Simulation summary

Task: estimate the r2SCAN+SOC result for Se8 Te3 W1 (R-3m) (at 3 GPa).
Answer: DOS near E_F (about ±0.4 eV) 0.359 states/eV per atom

Task: estimate the HISS result for intermetallic Hf2ZrGa3 (Cmmm).
Answer: DOS near E_F (about ±0.2 eV) 0.475 states/eV per atom

Task: estimate the PBE0 result for CsCl2 (cesium chloride) (C2/m).
Answer: calculated minimum direct energy gap 4.871 eV

Task: estimate the TM result for K2Pb2Se3 (potassium lead selenide) (C2/m).
Answer: formation energy per atom -0.8 eV per atom

Task: estimate the r2SCAN result for intermetallic NbNi2 (Cmcm).
Answer: volume per atom 13 Å³/atom

Q: What does vdW-DF3-opt1 give for HfTe3 (hafnium telluride) (P21/m)?
A: The volume per atom is 28 Å³/atom.

Experimentally, Na3InP2 (P21/c) has a band gap of 1.37 eV (powder, UV-Vis reflectance).
Q: What does optB86b-vdW give for Na3InP2 (sodium indium phosphide) (Ibam)?
A: The calculated band gap is 0.8 eV.

Q: What does LDA give for intermetallic MoRh (P-6m2) (on the lattice of RuRh)?
A: The DOS near E_F (about ±0.2 eV) is 0.824 states/eV per atom and the mean Fermi velocity ⟨v_F⟩ is 5.417 10⁵ m/s.

Task: estimate the vdW-DF2 result for As1 Ba1 Br1 Mg1 (P4/nmm).
Answer: wavenumber of the lowest-lying optical phonon at the Brillouin zone centre (negative if imaginary) 39.08 cm⁻¹

As measured, unstrained VSi2 (P6422) has a volume of 12.82 Å³/atom (diffraction).
Q: What does r2SCAN give for C40 VSi2 (P6222) (+2% biaxial strain in the (11-20) plane)?
A: The volume per atom is 13 Å³/atom.

Task: estimate the HSE06 result for Cs3 F1 O4 (I4/mmm) (on the lattice of Rb3O4F).
Answer: calculated band gap 0.0 eV

Q: What does r2SCAN give for B1 P1 Si2 (I-42d) (at 4 GPa)?
A: The volume per atom is 15 Å³/atom.